| crystal | space group | case | functional | result | expt. |
|---|---|---|---|---|---|
| barium manganese oxide Ba₂Mn₂O₅ | #5 | transition: Néel | r2SCAN fit to orders | Néel temperature in the mean-field approximation from a fit to the energies of magnetic configurations 532 K; Curie-Weiss temperature from energy mapping -299 K; spin-wave bandwidth (total-energy mapping method) 86 meV; magnon velocity from energy mapping 16.0 km s⁻¹ | - |
| lithium ruthenium oxide Li₃RuO₄ | #217 | transition: Néel | r2SCAN fit to orders | Néel temperature in the mean-field approximation from a fit to the energies of magnetic configurations 34 K; Curie-Weiss temperature from energy mapping -107 K; spin-wave bandwidth (total-energy mapping method) 8 meV | Li3RuO4 (P2/c): highest magnon energy 8.5 meV (at 5 K, by inelastic neutron scattering, on a powder) |
| vanadium fluoride VF₄ | #64 | - | r2SCAN+U+rVV10 fit to orders, mean field | Néel temperature in the mean-field approximation from a fit to the energies of magnetic configurations 64 K | - |
| sodium lanthanum iron oxide NaLa₃Fe₂O₉ | #158 | transition: Néel | r2SCAN+U fit to orders | Néel temperature in the mean-field approximation from a fit to the energies of magnetic configurations 752 K; Curie-Weiss temperature from energy mapping 668 K; spin-wave bandwidth (total-energy mapping method) 247 meV | - |
| rubidium iron oxide RbFeO₂ | #122 | transition: Néel | r2SCAN fit to orders, mean field | Néel temperature in the mean-field approximation from a fit to the energies of magnetic configurations 1861 K | - |
| radium bismuth cobalt oxide Ra₂BiCoO₆ | #139 | transition: Néel | r2SCAN+U fit to orders | Néel temperature in the mean-field approximation from a fit to the energies of magnetic configurations 301 K; Curie-Weiss temperature from energy mapping -557 K; spin-wave bandwidth (total-energy mapping method) 60 meV; magnon velocity from energy mapping 39.0 km s⁻¹ | - |
| V2SIBr | P2/m | transition: Néel | r2SCAN+rVV10 fit to orders, mean field | Néel temperature in the mean-field approximation from a fit to the energies of magnetic configurations 1170 K | - |
| CoTcCl6 | R3 | transition: Néel | r2SCAN+U+rVV10 fit to orders | Néel temperature in the mean-field approximation from a fit to the energies of magnetic configurations 53 K; Curie-Weiss temperature from energy mapping -97 K | - |
| RbCoO2 | I-42d | transition: Néel | r2SCAN+U fit to orders, mean field | Néel temperature in the mean-field approximation from a fit to the energies of magnetic configurations 1159 K | - |
| beta-FeNaO₂ | - | transition: Néel | r2SCAN+U fit to orders, mean field | Néel temperature in the mean-field approximation from a fit to the energies of magnetic configurations 1138 K | - |
| MnCN₂ | #166 | transition: Néel | r2SCAN fit to orders, mean field | Néel temperature in the mean-field approximation from a fit to the energies of magnetic configurations 141 K | - |
| chalcopyrite FeCuS₂ | - | transition: Néel | r2SCAN fit to orders, mean field | Néel temperature in the mean-field approximation from a fit to the energies of magnetic configurations 1463 K | - |
| cobalt fluoride CoF₃ | #15 | transition: Néel | PBE+U fit to orders, mean field | Néel temperature in the mean-field approximation from a fit to the energies of magnetic configurations 694 K | - |
| Rb2MnICl3 | I4mm | - | r2SCAN+U+rVV10 fit to orders, mean field | Néel temperature in the mean-field approximation from a fit to the energies of magnetic configurations 94 K | - |
| cubic perovskite MnTlCl₃ | #221 | transition: Néel | r2SCAN+U+rVV10 fit to orders, mean field | Néel temperature in the mean-field approximation from a fit to the energies of magnetic configurations 174 K | - |
| nickel oxide NiO | #225 | transition: Néel | r2SCAN+U fit to orders | Néel temperature in the mean-field approximation from a fit to the energies of magnetic configurations 456 K; Curie-Weiss temperature from energy mapping -412 K; spin-wave bandwidth (total-energy mapping method) 123 meV; magnon velocity from energy mapping 42.0 km s⁻¹ | Curie-Weiss temperature -1310 K, highest magnon energy 117 meV (roughly, at 78 K, by inelastic neutron scattering, on a crystal with four domains) |